According to GGA-PBEsol, tetragonal perovskite strontium tin oxide has an energy difference ΔE with respect to the Pm-3m phase of -40.12 meV/atom.
According to LAK, 4H-strontium manganese trioxide (space group P63/mmc, #194) (remark: not the ground state; doubtful: it includes the strain energy of another functional's geometry) has an E_form of -2.62 eV per atom.
At the GGA-PBE level, Zr2CN (space group Fd-3m) (remark: doubtful: it includes the strain energy of another functional's geometry) shows an energy relative to the R-3m ordering of 0.031 meV/atom.
At the rSCAN level, Sr2ZrTiO6 (space group P4/mmm, #123) (remark: doubtful: it includes the strain energy of another functional's geometry) shows an E_form of -3.53 eV per atom.
According to GGA-PBE, GeSi2O6 (space group C222) (+2% biaxial strain in the (010) plane) has an energy difference ΔE with respect to the unstrained lattice of 5.694 meV/atom and a mean in-plane stress (negative in compression) of 3.078 GPa.
According to GGA-PBEsol, Ca2SbCl (space group P3m1) has an atomic volume of 33.1 Å3/atom.
According to LDA, alpha-AlF3 (space group R-3c) (+0.75% shear strain between [1-100] and [11-20]) has an energy difference ΔE with respect to the unstrained lattice of 0.170 meV/atom and a shear component of the stress tensor of 0.588 GPa.
At the GGA-PBEsol level, W2GeSi3 (space group Cmmm, #65) shows a B_0 of 222 GPa.
According to HSE06@PBE, In2GeSiO7 (space group Cm) (-0.75% biaxial strain in the (100) plane) has a calculated minimum direct band gap of 4.013 eV.
At the B3LYP level, cubic cadmium thioindate shows a calculated minimum direct band gap of 2.716 eV. When CdIn2S4 (Fd-3m) is measured, the smallest direct gap is 2.62 eV (300 K, absorption).
According to PBE+D3, wurtzite beryllium monoxide (space group P63mc, #186) has an atomic volume of 6.9 Å3/atom. As measured, it has a volume of 6.90 Å³/atom (diffraction).
According to LAK, chromium ditelluride (CrTe2) (space group Pa-3, #205) (no spin) has an energy relative to the FM-initialized state of 1928 meV per Cr atom.
At the r²SCAN level, L10 titanium monoaluminide (on the lattice of TiGa) (remark: without LO-TO splitting) shows a highest Γ-point phonon frequency of 345 1/cm.
According to GGA-PBE, LaAg (space group Pm-3m, #221) has a N(E) within ~0.2 eV of E_F of 1.104 states/eV per atom and an average Fermi velocity of 4.370 10⁵ m/s.
According to GGA-PBE, KNaPt4Se3S3 (space group Cm) (-1.6% biaxial strain in the (001) plane) has an atomic volume of 23.8 Å3/atom.
At the TPSS level, TaW2ReS8 (space group P-6m2, #187) shows a N(E) within ~0.4 eV of E_F of 0.348 states/eV per atom, a near-E_F spin polarization of 16.97 % and a largest single-site spin moment (m_max) of 0.404 μB.